First-principles data

Task: estimate the DFT (PBEsol) result for zinc blende SnC.
Answer: volume per atom 16 Å3/atom

Task: estimate the MACE-MPA-0 (machine-learned potential) result for In3PbAl8 (P-3m1) (remark: doubtful: it relaxed to a cell whose proportions differ from the given one's by over 8%).
Answer: volume per atom 21 Å3/atom

Task: estimate the DFT (PBEsol) result for ScB₂ (Cmmm, #65).
Answer: volume per atom 10 Å3/atom
In the lab, ScB2 (P6/mmm) shows a volume of 10.08 Å³/atom (diffraction).

Task: estimate the DFT (r2SCAN) result for BaSrZrSnO₆ (I-4, #82).
Answer: volume per atom 14 Å3/atom

Task: estimate the MACE-MPA-0 (machine-learned potential) result for BaSb₂O₆ (P-31m, #162).
Answer: volume per atom 16 Å3/atom
Experiment gives it a volume of 15.59 Å³/atom (294 K, diffraction).

Q: What does DFT (PBE) give for Fe₃Ni₂ (C2/m, #12)?
A: The volume per atom is 11 Å3/atom.

Q: What does rVV10 give for CuCrBr4 (P2/m)?
A: The volume per atom is 25 Å3/atom.

Q: What does revPBE give for K₂PdBr₃Cl (Amm2, #38)?
A: The volume per atom is 37 Å3/atom.

Q: What does DFT (LDA) give for BaPbS₂ (P2₁/c, #14)?
A: The volume per atom is 29 Å3/atom.

Q: What does DFT (PBE) give for trigonal Cs3Sb2Br9 (P-3m1)?
A: The volume per atom is 41 Å3/atom.
Measurements on Cs3Sb2Br9 (P-3m1) find a volume of 37.80 Å³/atom (diffraction).

Q: What does DFT (PBEsol) give for Pb2ZrRuO6 (I4/m)?
A: The volume per atom is 13 Å3/atom.

Q: What does PET-OMat-S (machine-learned potential) give for TeSe₃ (Cmmm, #65)?
A: The volume per atom is 25 Å3/atom.

Q: What does DFT (PBE) give for rutile HfO₂ (P4₂/mnm, #136)?
A: The volume per atom is 13 Å3/atom.
As measured, HfO2 (P21/c) has a volume of 11.53 Å³/atom (diffraction).

Q: What does DFT (PBEsol) give for Hf₂Ti₂C₃N (R-3m, #166)?
A: The volume per atom is 11 Å3/atom.

Q: What does PET-MAD-S 1.6 (machine-learned potential) give for Li₂Mg₄GaAg (P4/mmm, #123)?
A: The volume per atom is 18 Å3/atom.

Q: What does DFT (PBEsol) give for chalcopyrite Ga2PAs (I-42d)?
A: The volume per atom is 21 Å3/atom.

Task: estimate the MACE-MPA-0 (machine-learned potential) result for GeSc2S4 (I-4m2).
Answer: volume per atom 21 Å3/atom

Task: estimate the PET-OMAD-S+D3(BJ) (machine-learned potential) result for MgLa₂TiO₆ (P2₁/c, #14).
Answer: volume per atom 12 Å3/atom
In the lab, it shows a volume of 12.10 Å³/atom (diffraction).

Q: What does PBE+D3(BJ) give for InAlTe₃ (Cm, #8)?
A: The volume per atom is 29 Å3/atom.

Task: estimate the DFT (PBE) result for RbKH₂In₂B₂P₄O₁₈ (P1, #1).
Answer: volume per atom 13 Å3/atom

Task: estimate the DFT (LDA) result for Ga₃AlN₄ (Cm, #8).
Answer: volume per atom 11 Å3/atom

Task: estimate the DFT (PBE) result for wurtzite CdS.
Answer: volume per atom 26 Å3/atom
When it is measured, the volume is 25.12 Å³/atom (diffraction).

Q: What does DFT (PBEsol) give for BaCdSbF (P4/nmm, #129)?
A: The volume per atom is 25 Å3/atom.
When it is measured, the volume is 25.53 Å³/atom (200 K, diffraction).

Q: What does MACE-MPA-0 (machine-learned potential) give for anatase TiO₂?
A: The volume per atom is 12 Å3/atom.
Experimentally, it has a volume of 11.36 Å³/atom (diffraction).

Q: What does PET-OMat-S (machine-learned potential) give for SrLaGe₄ (P6/mmm, #191)?
A: The volume per atom is 25 Å3/atom.

Task: estimate the PET-MAD-S 1.6 (machine-learned potential) result for Cs₂SnPbI₆ (P4/mmm, #123).
Answer: volume per atom 50 Å3/atom

Task: estimate the MACE-MPA-0 (machine-learned potential) result for SnO2 (P3221).
Answer: volume per atom 19 Å3/atom
In experiments on SnO2 (P42/mnm), the volume is 11.97 Å³/atom (diffraction).

Q: What does DFT (PBEsol) give for Ce3HfO8 (Pm-3m)?
A: The volume per atom is 12 Å3/atom.

Task: estimate the DFT (PBEsol) result for CuAu-type InGaAs₂.
Answer: volume per atom 25 Å3/atom

Task: estimate the MACE-MPA-0+D3(BJ) (machine-learned potential) result for Sn₄S₇Se (Cm, #8).
Answer: volume per atom 23 Å3/atom

Task: estimate the DFT (LDA) result for Pb2Sn2Se3S (I4/mmm).
Answer: volume per atom 26 Å3/atom

Q: What does BKS (force field) give for alpha-cristobalite SiO₂ (P4₃2₁2, #96)?
A: The volume per atom is 13 Å3/atom.
Measurements on SiO2 (P43212) find a volume of 14.36 Å³/atom (301 K, diffraction).